Simulation summary

Formula & Space group & Theory & Mean atomic volume [Å³ per atom] & lab value \\
\hline
BaSb2O6 & Pbam & N12 & 13.4 & BaSb2O6 (P-31m): volume = 15.59 Å³/atom (294 K, diffraction) \\